DFT results

formula  space group  case  functional  cell volume per atom [Å³/atom]  lab value
ordered Zr2Ge0.5Si0.5  I422  -1.5% biaxial strain parallel to (100)  HSE06 hybrid DFT  19.2  -
TiHfGe2O8  I-4  external pressure of 8 GPa  GGA-PBEsol  9.5  -
francium sodium chloride (Fr2Na3Cl5)  C2/m  -  r2SCAN meta-GGA  31.2  -
InZnAs2  P2/m  -  PET-OMat-S (machine-learned potential)  22.3  -
In3Ga3P4Sb2  P3m1  -  GGA-PBEsol  25.5  -
indium phosphide (InP)  -  -  r2SCAN+D3(BJ)  25.4  volume 25.03 Å³/atom (diffraction)
Fe-Ga compound Fe4Ga3  I4/mmm  -  GGA-PBEsol  12.4  -
gamma'-MoC  P63/mmc  -  SCAN+rVV10  10.4  -
Hf-Zr-Ga compound HfZr4Ga  P4/mmm  -  PET-MAD-S 1.6 (machine-learned potential)  21.7  -
La3Sn2Ga  P-3m1  -  GGA-PBEsol  28.6  -
Co-Ni compound CoNi5  P-62m  -  GGA-PBEsol  10.4  -
Cu2HfP2  P-3m1  at 4 GPa  GGA-PBEsol  14.5  -